Computed values

r²SCAN run on SeO2 (space group Fdd2, no. 43) finished: mean electronic relative permittivity = 4.674, long-wavelength refractive index (mean over directions) = 2.162; vs experiment: SeO2 (P42/mbc): refractive index 1.76 (at 589 nm)
GGA-PBEsol run on MoCo2 (space group Immm, no. 71), ε_biax = +3% in the (001) plane, all other strains zero finished: density of states within about 0.2 eV of the Fermi level = 1.358 states/eV per atom, mean Fermi velocity = 2.671 10⁵ m/s, spin polarisation near the Fermi level = -41.10 %, largest spin moment on one atom = 0.759 μB, energy relative to the unstrained cell = 37.34 meV/atom, mean in-plane stress, positive in tension = 15.63 GPa
MACE-MPA-0 (machine-learned potential) run on Zn2Sc3InO8 (space group R-3m, no. 166) finished: formation energy = -2.70 eV/atom
DFT-LDA run on SnSe2 (space group Fd-3m, no. 227) (remark: doubtful: it includes the strain energy of another functional's geometry) finished: energy relative to the octahedral (1T) structure = 10.13 meV/atom
PET-OMat-S (machine-learned potential) run on TiBC (space group P63/mmc) finished: bulk modulus = 236 GPa
PET-OMat-S (machine-learned potential) run on BaAu5 (space group P6/mmm, no. 191) finished: volume = 23.0 Å³/atom; vs experiment: volume 21.23 Å³/atom (diffraction)
GGA-PBEsol run on CuSnAsSb (space group R3m) (remark: without LO-TO splitting) finished: highest zone-center phonon frequency = 214 cm-1
HSE run on TaMo3 (space group P4/nmm, no. 129) finished: density of states within about 0.2 eV of the Fermi level = 0.296 states/eV per atom